{"formula": "reaction Ir(MeCp)(chd)* → Ir(MeCp)* + chd* on Ir(211)", "case": "chd: 1,3-cyclohexadiene", "xc": "r2SCAN+rVV10//rev-vdW-DF2", "remark": "the same calculation in rev-vdW-DF2 missed its lab check; an adsorbate's ring lies on the surface, and has nearly left its metal; DFT didn't follow the whole path; an earlier saddle may be higher", "activation barrier relative to the adsorbed reactant [eV]": 0.49}
{"formula": "titanium disilicide", "sg": "No. 70", "case": "P hopping between interstitial positions, at rest P takes a site of Si and pushes that atom out, with a the shortest axis and c the longest, at the highest saddle for diffusion along [100], P next to 4 Si and 5 Ti, host Si displaced off the lattice sites", "xc": "DFT (r2SCAN)", "energy quantum of the softest of the three localised phosphorus vibrations with the host held fixed [meV]": 22, "second-lowest of the three local vibrational mode energies of P (host atoms fixed) [meV]": 37, "highest vibrational mode energy ħω of P (host atoms fixed) [meV]": 49}
{"formula": "Os-doped 2H-WS2 (P63/mmc) with 4.17% of W sites substituted (7.7×10²⁰ cm⁻³)", "case": "bulk layered crystal, periodic array of neutral dopants, at the undoped r2SCAN+rVV10 lattice, site symmetry mm2, no spin-orbit coupling", "xc": "TASK on r2SCAN+rVV10 geometries", "remark": "not checked against measurements", "separation above the conduction band edge of the valley at 0.25 of the way from K to H, undoped host [eV]": 0.022, "shift on doping of the conduction valley located 0.25 of the way from K to H relative to the conduction band minimum [eV]": -0.106}
{"formula": "Ta2C", "sg": "P-3m1", "case": "La migration by the vacancy mechanism, on Ta's site, paired with a vacancy of Ta, rich limits set by the pure elements or spontaneous vacancies, ignoring other compounds", "xc": "RPBE on r2SCAN geometries", "remark": "the same calculation in r2SCAN missed its lab check; diffusion in real samples may be far faster", "diffusion activation energy at the equilibrium vacancy concentration under Ta-rich conditions [eV]": 7.23, "diffusion activation energy at the equilibrium vacancy concentration under C-rich conditions [eV]": 6.24}
{"formula": "gaseous Sn(OtBu)3", "case": "name: tris(tert-butoxo)tin", "xc": "G0W0@ωB97X-D3(BJ)//ωB97X-D3(BJ)", "remark": "not checked against measurements", "E_B of occupied level 7 (numbered from the HOMO, degenerate levels grouped) [eV]": 11.2, "E_B of occupied level 8 (numbered from the HOMO, degenerate levels grouped) [eV]": 12.3, "E_B of occupied level 9 (numbered from the HOMO, degenerate levels grouped) [eV]": 12.6, "E_B of occupied level 10 (numbered from the HOMO, degenerate levels grouped) [eV]": 13.0, "E_B of occupied level 11 (numbered from the HOMO, degenerate levels grouped) [eV]": 13.0, "E_B of occupied level 12 (numbered from the HOMO, degenerate levels grouped) [eV]": 13.5}
{"formula": "reaction Al(Me-amd)(C2H5)2* → Al(C2H5)2* + Me-amd* on Al/Cu-terminated θ-CuAl2(101)", "case": "Me-amd: N,N'-dimethylacetamidinate", "xc": "rev-vdW-DF2", "Al-N bond length in the transition state (breaking bond) [Å]": 2.78, "TS imaginary mode frequency with a frozen slab (absolute value) [1/cm]": 64, "transition-state net Bader charge of the adsorbate [e]": -0.42, "ΔE_ZPE‡ for the forward reaction [eV]": -0.02}
{"formula": "silicon vacancy near the interface between SiO2 and Si0.75Ge0.25(001) strained to the Si lattice", "case": "5.0 Å into the Si0.75Ge0.25 from interface 1, at a site bonded to 1 Ge + 3 Si, Fermi level at the VBM of Si0.75Ge0.25, against Si", "xc": "hybrid DFT (HSE06)", "remark": "one site in one model; a nearby site is lower; a lower state of another sort isn't counted; not converged with the cell's size; not checked against measurements", "defect formation energy in charge state 0 [eV]": 3.52}
{"formula": "Si2N2O", "sg": "Cmc21", "case": "cleavage on the (100) plane, sinoite structure, axes c < b < a, a cut that shares one atomic plane's atoms between the two sides, with O outermost on both sides", "xc": "DFT (r2SCAN)", "remark": "this cut was chosen for its relaxed work, and a flat one may break fewer bonds", "unrelaxed separation energy at an opening displacement of 1.4 Å [J/m2]": 5.546, "unrelaxed separation energy at an opening displacement of 1.9 Å [J/m2]": 6.301, "unrelaxed separation energy at an opening displacement of 2.6 Å [J/m2]": 6.664, "unrelaxed separation energy at an opening displacement of 3.6 Å [J/m2]": 6.778, "rigid separation energy in the large-separation limit [J/m2]": 6.809}
{"formula": "non-crystalline Ga-Zn oxide of metal composition Ga:Zn = 2:1", "case": "O atom (bonded to 3 Ga and 1 Zn; 3.51 Å from the defect) at interstitial H (charge +1; as a hydroxyl; nearest metals Ga at 2.4 Å, Zn at 2.5 Å, Ga at 2.6 Å, Ga at 3.0 Å and Ga at 3.1 Å)", "xc": "LAK on r2SCAN geometries", "remark": "such values missed their lab check; a learned potential made the glass", "¹⁷O C_Q [MHz]": 2.06}
{"formula": "Ni", "sg": "Fm-3m", "case": "(100) surface, unreconstructed", "lab value": "work function = 5.2 eV (fcc, (100) face, UPS)", "xc": "RPBE on rescaled PBEsol geometries", "remark": "not checked against measurements", "E_vac − E_F [eV]": 4.71}
{"formula": "gaseous CoMe2", "case": "name: dimethylcobalt", "xc": "G0W0@ωB97X-D3(BJ)//ωB97X-D3(BJ)", "remark": "not checked against measurements", "E_B of occupied level 1 (numbered from the HOMO, degenerate levels grouped) [eV]": 8.8, "E_B of occupied level 2 (numbered from the HOMO, degenerate levels grouped) [eV]": 9.2, "E_B of occupied level 3 (numbered from the HOMO, degenerate levels grouped) [eV]": 10.0, "E_B of occupied level 4 (numbered from the HOMO, degenerate levels grouped) [eV]": 10.4, "E_B of occupied level 5 (numbered from the HOMO, degenerate levels grouped) [eV]": 10.4, "E_B of occupied level 6 (numbered from the HOMO, degenerate levels grouped) [eV]": 11.0}
{"formula": "non-crystalline In-Ga oxide of metal composition In:Ga = 2:1", "case": "O atom (of a hydroxyl; neighbours In at 2.16 Å (which has 5 O), In at 2.21 Å (6 O); H at 0.971 Å; 0.97 Å from the defect) at interstitial H (charge -1; as a hydroxyl; nearest metals In at 2.8 Å, In at 2.9 Å, Ga at 2.9 Å, In at 3.0 Å and In at 3.1 Å)", "xc": "LAK on r2SCAN geometries", "remark": "such values missed their lab check; a learned potential made the glass; metals trap two of the electrons, and in HSE06 such forms are almost never as stable as charge +1; includes a lasting rearrangement of the glass; the sign means little, as η is near 1", "¹⁷O C_Q [MHz]": -6.25, "asymmetry parameter η of the electric field gradient tensor": 0.79}
{"formula": "α-cristobalite SiO2(101) with 4.9 Si-CH3 per nm²", "case": "F atom (bonded to C of the surface) of reacted ClF3 (split into ClF (with no bond to the surface), CH3F (with CH3 from the slab, with no bond to the surface) and F (on Si)), coverage 0.61 per nm²", "xc": "PBEsol ΔSCF on r2SCAN+rVV10 geometries", "remark": "not checked against measurements; other products may be lower", "F 1s BE shift from the 3-atom average of F bonded to Cl in gas-phase ClF3 [eV]": -1.69}
{"formula": "an extra Si atom in amorphous Ru50Ti50", "case": "relaxed from the largest voids, mean over sites", "xc": "PBEsol on r2SCAN geometries", "remark": "not checked against measurements; a learned potential made the glass; the glass settled further at some sites; some hops end in hardly any well", "E_sol at the saddle point of the easiest hop, referenced to bulk Si [eV]": -0.34}
{"formula": "cubic gallium phosphide", "case": "Zr substitutional on Ga, charge -1, spin 1, about Td symmetry, nucleus: P with 3 Ga at 2.33 to 2.34 Å and 1 Zr at 2.51 Å, 2.51 Å from the atom with the most spin, mean of 4 alike", "xc": "r2SCAN on HSE06 geometries", "remark": "the isotropic part lacks core polarization", "A_iso(³¹P) [MHz]": -42.2, "b(³¹P) (A∥ = a + 2b) [MHz]": -0.88}
{"formula": "polar orthorhombic (Pca21) HfO2 with Ba on 3.12% of the cation sites and Ta on 6.25% of the cation sites", "case": "stress-free, one quasi-random Hf29Ta2BaO64 cell", "xc": "r2SCAN+rVV10", "mean Bader net atomic charge on tantalum [e]": 3.04, "mean Bader net atomic charge on hafnium [e]": 2.73, "mean Bader net atomic charge on barium [e]": 1.54, "mean Bader net atomic charge on oxygen [e]": -1.36}
{"formula": "monoclinic zirconia", "sg": "No. 14", "case": "N substitutional on O neighboring a Si substitutional on Zr, charge 0, spin 1/2, on the O site with 4 Zr at a mean 2.21 Å, about C1 symmetry, nucleus: Zr with 6 O at 2.00 to 2.27 Å and 1 N at 2.86 Å, 2.86 Å from the atom with the most spin", "xc": "PBEsol on HSE06 geometries", "remark": "this charge is never the stable one", "quadrupole interaction constant eQV_zz/h for zirconium-91 [MHz]": -51.3, "integrated spin magnetization in the atom's Voronoi volume [electrons]": 0.004}
{"formula": "4H-SiC", "sg": "P63mc", "case": "C on Si's site next to interstitial C, in its lowest form at each charge", "xc": "DD-r2SCAN", "remark": "not checked against measurements", "trace of the relaxation volume tensor for q = +2, E_F at the VBM [Å^3]": 0.4, "relaxation volume (charge state +2, electron reservoir at the CBM) [Å^3]": 1.4, "strain derivative of the defect formation energy, dE_f/dε, for biaxial tension in the (001) plane, q = +2, E_F at the VBM [meV/%]": -79, "strain sensitivity of the defect formation energy under [100] uniaxial tensile stress, signed minimum over orientations (q = +2, Fermi level at VBM) [meV/%]": -108, "max. dE_f/dε over orientations (uniaxial stress ∥ [100], tensile ε > 0, q = +2, E_F = E_VBM) [meV/%]": 122}
{"formula": "attack of aqueous OH⁻ on the SiGe cluster model SiF3-Si(SiH3)2GeH3 with cleavage of the Si–Si bond", "case": "3 further explicit waters, etchant at 1 mol/L, associative path", "xc": "B3LYP-D4/C-PCM", "remark": "this method missed its lab check", "rise in G at 25 °C evaluated between the same two points as the ωB97M-V barrier [kJ mol⁻¹]": 74.3}
{"formula": "non-crystalline In-Zn oxide of metal composition In:Zn = 5:1", "case": "O atom (bonded to 3 In; 3.08 Å from the defect) at an O vacancy (charge 0; the missing O was bonded to 2 In and 2 Zn; nearest metals In at 1.6 Å, Zn at 1.9 Å, In at 2.2 Å, Zn at 2.7 Å and In at 3.8 Å)", "xc": "DFT (r2SCAN)", "remark": "such values missed their lab check; a learned potential made the glass; it may ionize in a larger cell", "¹⁷O C_Q [MHz]": 4.74, "asymmetry parameter η of the electric field gradient tensor": 0.34}
{"formula": "gaseous Ta(NtBu)(NH2)3", "case": "name: triamido(tert-butylimido)tantalum", "xc": "G0W0@ωB97X-D3(BJ)//ωB97X-D3(BJ)", "remark": "not checked against measurements", "E_B of occupied level 1 (numbered from the HOMO, degenerate levels grouped) [eV]": 8.7, "E_B of occupied level 2 (numbered from the HOMO, degenerate levels grouped) [eV]": 8.9, "E_B of occupied level 3 (numbered from the HOMO, degenerate levels grouped) [eV]": 10.0, "E_B of occupied level 4 (numbered from the HOMO, degenerate levels grouped) [eV]": 11.8, "E_B of occupied level 5 (numbered from the HOMO, degenerate levels grouped) [eV]": 12.0, "E_B of occupied level 6 (numbered from the HOMO, degenerate levels grouped) [eV]": 12.8}
{"formula": "interstitial hydrogen in amorphous indium silicon oxide (In:Si = 14:1)", "case": "mean over sites", "xc": "DFT (r2SCAN)", "remark": "a learned potential made the glass; not checked against measurements; in r2SCAN it would probably ionise first at some sites", "lowest E_m for one H jump from metal to metal, charge -1 [eV]": 0.84}
{"formula": "initially bare rutile SnO2(110), after adsorbing 0.8 HF per nm²", "case": "1.29 nm² cell", "xc": "rev-vdW-DF2//r2SCAN+rVV10", "remark": "sensitive to the slab's thickness", "change in the vacuum level from the unmodified surface, with potentials aligned deep in the slab [eV]": 0.04}
{"formula": "an O vacancy near the interface of amorphous La2O3 on amorphous HfO2", "case": "2.2 Å into the amorphous HfO2 from interface 2, at a site bonded to 4 Hf", "xc": "TASK", "remark": "one site in one model; the same calculation in HSE06 missed its lab check", "0/-2 trap level above the valence band edge of amorphous La2O3 [eV]": 3.60}
{"formula": "amorphous Ga-Zn oxide (Ga:Zn = 1:2)", "case": "Ga atom (bonded to 4 O; to 5 O without the defect; 2.29 Å from the defect) at an O vacancy with one H 3.8 Å away (charge -1; as H on metal; the missing O was bonded to 2 Ga and 1 Zn; the metals nearest to the vacant site are Zn at 1.7 Å, Ga at 1.8 Å, Zn at 2.1 Å, Zn at 2.4 Å and Zn at 2.8 Å)", "xc": "DFT (r2SCAN)", "remark": "such values missed their lab check; a learned potential made the glass; metals trap two of the electrons, and in HSE06 such forms are almost never as stable as charge +1", "gallium-71 quadrupolar coupling C_Q [MHz]": 10.0, "asymmetry parameter η of the electric field gradient tensor": 0.54}
{"formula": "single W atom adsorbed on the Ag(111) surface at a biaxial tensile strain of 3%", "xc": "r2SCAN+rVV10", "remark": "not checked against measurements", "adatom migration barrier for hopping in the most favorable direction [eV]": 0.029}
{"formula": "α-alumina", "case": "interstitial Ta atom, charge -1, spin 1, about C1 symmetry, nucleus: O with 4 Al at 1.83 to 1.98 Å, 3.28 Å from the atom with the most spin", "xc": "DD-PBE0 on HSE06 geometries", "remark": "this charge is never the stable one; the ground state is unsure", "¹⁷O isotropic hyperfine coupling constant [MHz]": -9.72, "anisotropic part b of the ¹⁷O hyperfine interaction (A∥ = a_iso + 2b) [MHz]": -1.51, "electric quadrupole interaction constant eQV_zz/h of O-17 [MHz]": 2.16, "integrated spin magnetization in the atom's Voronoi volume [electrons]": 0.025}
{"formula": "Al2O3 layer on the (0001) surface of GaN", "case": "O atom (bonded to 2 Al at 1.75 to 1.85 Å and 1 Ga at 1.96 Å; 3.9 Å from the defect's centre; 1.1 Å into the amorphous Al2O3 from the interface at the Ga face (0001) of GaN) at an N vacancy (charge +3; 1.5 Å into the GaN from the interface at the Ga face (0001) of GaN) in a stack", "xc": "PBEsol ΔSCF on HSE06 geometries", "remark": "atoms' shifts narrowly missed their lab check; one small model of the interface; the glass has partly ordered; includes a wider rearrangement of the stack; atoms move off their sites", "core-level shift (CLS) of O 1s from its mean binding energy inside the pristine (defect-free) amorphous Al2O3 [eV]": 0.72, "initial-state contribution to the O 1s core-level shift relative to the mean line position inside defect-free amorphous Al2O3 [eV]": 1.31, "ΔBE(O 1s), final-state component, w.r.t. avg. BE inside defect-free a-Al2O3 [eV]": -0.59}
{"formula": "amorphous In-Ga-Zn oxide (In:Ga:Zn = 2:3:1)", "case": "O atom (bonded to 1 In, 1 Ga and 1 Zn; to 2 In, 1 Ga and 1 Zn without the defect; 3.28 Å from the defect) at an O vacancy (charge 0; the missing O was bonded to 2 In and 2 Ga; nearest metals Ga at 1.7 Å, In at 1.9 Å, Ga at 2.6 Å, In at 2.7 Å and Ga at 3.6 Å)", "xc": "DFT (r2SCAN)", "remark": "such values missed their lab check; a learned potential made the glass", "¹⁷O C_Q [MHz]": 3.61, "asymmetry parameter η of the electric field gradient tensor": 0.63}
{"formula": "Si_Ir substitutional defect at the coincidence-site interface of IrAl(110) and Ta-terminated WC-structured TaN(0001)", "case": "one solute atom per 1.14 nm², matched at 9:16 surface cells, rotated by 5.9°, TaN strained by -0.4% and -4.2%", "xc": "DFT (r2SCAN)", "remark": "not checked against measurements; an idealized interface, with no sites tried inside the TaN", "segregation energy at the most stable site, relative to a substitutional site in bulk IrAl (negative = favorable segregation) [eV]": -1.51}
{"formula": "HfO2 layer on the (0001) surface of GaN", "case": "Hf atom (bonded to 4 O at 2.04 to 2.15 Å and 2 N at 2.37 to 2.41 Å; 3.1 Å from the defect's centre; 0.9 Å into the amorphous HfO2 from the interface at the N face (000-1) of GaN) at an N dangling bond (backed by three Ga) (charge 0; spin moment 1 μB; 1.2 Å into the GaN from the interface at the N face (000-1) of GaN) in a stack", "xc": "hybrid DFT (HSE06)", "remark": "one small model of the interface", "q_Hf (IAO, ground state) [e]": 1.58}
{"formula": "a-Ga2O3", "case": "reaction Ga-O + HF → Ga-F + H-O of one molecule with one Ga-O bond, at one 1.79 Å bond picked for a low transition state, with the attacked Ga bonded to 4 O, and the leaving O to 2 Ga at an angle of 103° to the bond", "xc": "r2SCAN on r2SCAN+rVV10 geometries", "remark": "not checked against measurements; a learned potential made the glass; the search is unsure in glasses with a metal", "reactant complex energy with respect to the isolated molecule and the empty glass [eV]": -0.64}